Calculated properties

| Formula | Symmetry | Case | experiment | Functional | Remark | Result |
|---|---|---|---|---|---|---|
| ordered Ge0.125Si0.875 | Cm | - | - | LC-ωPBE | - | calculated Eg 5.28 eV |
| Sr2PbSnO6 | P21/c | at 8 GPa | - | MACE-MPA-0 (machine-learned potential) | - | cell volume per atom 13.7 A^3/atom |
| ordered KCaAs0.5P0.5 | P-4m2 | - | - | PET-OMat-S (machine-learned potential) | - | ΔEf -0.65 eV/atom |
| NOClF4 | I4cm | at 1.5 GPa | - | r2SCAN+D3(BJ) | - | unit-cell parameter a 5.990 Å; cell parameter along the c axis 10.28 Å; density ρ 2.548 g/cm^3; mean NN distance 1.591 Å; distance from chlorine to the closest atom in its first coordination shell 1.735 Å; longest center-to-vertex distance in the Cl coordination polyhedron 1.888 Å |
| ordered BeSe0.25S0.75 | I4mm | - | - | HSE06+BSE | - | index of refraction n at a wavelength of 589 nm accounting for electron-hole attraction 2.392 |
| ordered ZrTa0.5Nb0.5Ge | P-4m2 | - | - | MS1 | - | cell volume per atom 18.4 A^3/atom |
| Mn2SiSe4 | Cmmm | - | - | HSE06 hybrid DFT | doubtful | calculated direct band gap 1.176 eV |
| Tl2ZrF6 | P-3m1 | +3% biaxial strain in the (0001) plane, other dimensions held | - | DFT (PBEsol) | - | frequency of the lowest Γ-point optical mode (negative values denote imaginary frequencies) -43.19 cm⁻¹; orientationally averaged electronic relative permittivity εr,∞ 2.955; zero-frequency electronic refractive index (directional average) 1.719; birefringence (ne − no) -0.042 |
| Nb5MoC3N3 | P3m1 | - | - | PET-OMAD-S (machine-learned potential) | - | ΔEf -0.87 eV/atom |
| Ba2NiZnAs2 | P-6m2 | - | - | PBEsol+DMFT | - | max. long-lived d moment (PM state) 0.104 μB; largest equal-time local magnetic moment of any d shell 0.935 μB; effective mass enhancement 1.159 |
| cesium bromide (CsBr) | P6_3/mmc | - | CsBr (Pm-3m): refractive index = 1.6779 (at 1000 nm, 293 K) | HSE06+BSE | - | electron–hole binding energy of the lowest direct excitonic state 0.751 eV; first bright exciton energy EX 4.393 eV; index of refraction n at a wavelength of 589 nm accounting for electron-hole attraction 1.777 |
| Sc2NiSb | Amm2 | - | - | DFT-LDA | - | ΔEf -0.70 eV/atom |